crystal & symmetry & case & method & remark & result & lab value \\
\hline
Cs3Ag2I & P4/mmm & - & SevenNet-l3i5 (machine-learned potential) & - & elastic constant C44 2.76 GPa; Poisson's ratio (Hill average) 0.337; longitudinal speed of sound in a polycrystal 1.925 km/s; transverse speed of sound in a polycrystal 0.955 km/s; elastic Debye temperature 88.42 K & - \\
As4Se3O4 & Amm2, No. 38 & - & optB86b-vdW & - & density of states within about 0.4 eV of the Fermi level 0.090 states/eV per atom & - \\
ScPdSi & P-6m2 & - & GGA-PBEsol & - & elastic constant C33 148.6 GPa; elastic constant C44 59.64 GPa; Drude plasma energy (mean over directions) 3.734 eV; Drude plasma energy (in the basal plane) 3.119 eV; Drude plasma energy (along c) 4.729 eV; resistivity times mean free path, ρλ (mean over directions) 17.86 10⁻¹⁶ Ω m² & - \\
InCuAg & I4mm, No. 107 & - & WC & - & volume 17 Å³/atom & - \\
RhNaS2 & R-3m, No. 166 & - & PET-OMat-S (machine-learned potential) & - & lowest optical phonon at the zone centre (negative if imaginary) -66.69 cm⁻¹ & - \\
CdTa2C & P63/mmc, No. 194 & - & PET-MAD-S 1.6 (machine-learned potential) & - & volume 15 Å³/atom & - \\
CuAg2W & I4/mmm, No. 139 & - & GGA-PBEsol & - & energy of formation 0.8 eV/atom & - \\
BeSrSbH & P3m1, No. 156 & - & AFQMC & - & cohesive energy 3.324 eV/atom & - \\
B4PAsSb2 & Pmm2, No. 25 & - & rev-vdW-DF2 & - & lowest optical phonon at the zone centre (negative if imaginary) 106.8 cm⁻¹ & - \\
Al3AuPd2 & P4/mmm, No. 123 & on the lattice of Pd2NiAl3 & GGA-PBEsol & - & density of states within about 0.2 eV of the Fermi level 0.237 states/eV per atom; Drude plasma energy (mean over directions) 7.913 eV; Drude plasma energy (in the basal plane) 8.045 eV; Drude plasma energy (along c) 7.643 eV; resistivity times mean free path, ρλ (mean over directions) 9.159 10⁻¹⁶ Ω m²; resistivity times mean free path, ρλ (in the basal plane) 8.851 10⁻¹⁶ Ω m² & - \\
MgRb2GeTe4 & I-42m, No. 121 & - & GGA-PBEsol & - & elastic constant C13 8.54 GPa; elastic constant C33 47.11 GPa; elastic constant C44 7.54 GPa; Poisson's ratio (Hill average) 0.279; longitudinal speed of sound in a polycrystal 2.545 km/s; transverse speed of sound in a polycrystal 1.410 km/s & - \\
ordered Cs0.5K0.5CaSb & P4mm, No. 99 & - & PET-OMAD-S+D3(BJ) (machine-learned potential) & without LO-TO splitting & top optical phonon 211 cm-1 & - \\
Al2Ca3Te6 & R3, No. 146 & -1% biaxial strain in the (0001) plane & DD-RSH-CAM & - & calculated smallest direct gap 1.920 eV & - \\
LaBa3O4 & C2/m, No. 12 & -3% biaxial strain in the (001) plane & r²SCAN & without LO-TO splitting & top optical phonon 384 cm-1 & - \\
Fr2MnCdBrCl5 & Cm & - & HSE & - & calculated band gap 4.4 eV & - \\
Cd5MgS6 & Cm, No. 8 & -3.6% biaxial strain in the (010) plane & GGA-PBEsol & doubtful & static permittivity 9 & - \\
ordered Mg0.25Zn0.75S & P-43m, No. 215 & - & GGA-PBEsol & doubtful: two programs disagree under PBEsol & lowest optical phonon at the zone centre (negative if imaginary) 87.86 cm⁻¹ & - \\
Al2Ru4NbTi & Pmm2, No. 25 & - & GAM & - & energy of formation -0.4 eV/atom & - \\
Ti2SiN & R3m, No. 160 & - & rSCAN & - & volume 12 Å³/atom & - \\
ordered Mg0.2Cd0.8Se & I-4m2, No. 119 & - & WC & - & energy of formation -0.7 eV/atom & - \\
Y3Sc5N8 & P4mm, No. 99 & - & PET-MAD-S 1.6 (machine-learned potential) & - & energy of formation -2.1 eV/atom & - \\
CdHgZn5S7 & R3m & - & r²SCAN+D3(BJ)+SOC & - & calculated smallest direct gap 1.353 eV & - \\
ZnAuZrMg & F-43m, No. 216 & on the lattice of MgZrAuAg & PET-OMat-S (machine-learned potential) & - & lowest optical phonon at the zone centre (negative if imaginary) 89.77 cm⁻¹ & - \\
skippenite (Bi2Se2Te) & R-3m, No. 166 & - & B1WC & - & calculated band gap 1.3 eV & Bi2Se2Te (alloy, R-3m): band gap 0.25 eV (ARPES at 10-80 K) \\